DFT results

In the lab, undoped CdP2 (P43212) shows a band gap of 2.06 eV (single crystal, 300 K). At the CAM-B3LYP level, indium incorporated on the phosphorus sublattice (site 1 of 2) in CdP₂ (cadmium diphosphide) in Pna2₁ (1 of 32 replaced) shows a computed largest gap near E_F of 3.512 eV and a computed energy separation between the highest filled and lowest empty states of 3.512 eV. According to HSEsol, Zn₈CdSe₉ in P1 (dopants on mutually distant sites) has a computed largest gap near E_F of 2.058 eV and a computed energy separation between the highest filled and lowest empty states of 2.058 eV. At the DD-PBE0 level, WMo₃Se₆Te₂ in Pm shows a computed largest gap near E_F of 1.030 eV and a computed energy separation between the highest filled and lowest empty states of 1.030 eV. According to HSE03, Lu2ScAlO6 in C2/m has a computed largest gap near E_F of 5.289 eV and a computed energy separation between the highest filled and lowest empty states of 5.289 eV. According to optB88-vdW, sulfur incorporated on the oxygen sublattice in Ba₂IrZnO₆ in Fm3̄m (16.7% S substitution) (remark: not the ground state; doubtful) has a computed largest gap near E_F of 0.441 eV. When undoped BiSCl (Pnma) is measured, the band gap is 1.89 eV (experimental value quoted from Springer Materials). According to HSE06+D3(BJ), Mg substituting for Bi in demicheleite-(Cl) (BiSCl) in Pnma (12.5% Mg) has a computed largest gap near E_F of 2.241 eV and a computed energy separation between the highest filled and lowest empty states of 0.000 eV. According to HISS, Cd₄SSe₂Te in Pma2 has a computed largest gap near E_F of 1.633 eV and a computed energy separation between the highest filled and lowest empty states of 1.633 eV. At the rMS-RPBEl level, Li4OBr2 in I4/mmm shows a computed largest gap near E_F of 5.328 eV and a computed energy separation between the highest filled and lowest empty states of 5.328 eV. At the GAM level, BaAgBiTe₃ in P2₁/m shows a computed largest gap near E_F of 0.821 eV and a computed energy separation between the highest filled and lowest empty states of 0.821 eV. At the LDA level, a neutral S vacancy (site 2 of 4) in Ga5Al3Se4S4 in P3m1 (48-atom cell) shows a computed largest gap near E_F of 0.617 eV and a computed energy separation between the highest filled and lowest empty states of 0.617 eV. According to PBEsol, gallium incorporated on the tungsten sublattice in ZnWO₄ (zinc tungstate) in P2/c (1 of 4 replaced) has a computed largest gap near E_F of 2.592 eV and a computed energy separation between the highest filled and lowest empty states of 0.000 eV. Measurements on undoped AgNCO (Cmcm) find an optical gap of 4.0 eV (optical). According to HSE06+D3(BJ), neutral antisite nitrogen on the carbon sublattice in AgNCO in Cmcm (32-site supercell) has a computed largest gap near E_F of 3.207 eV and a computed energy separation between the highest filled and lowest empty states of 0.000 eV.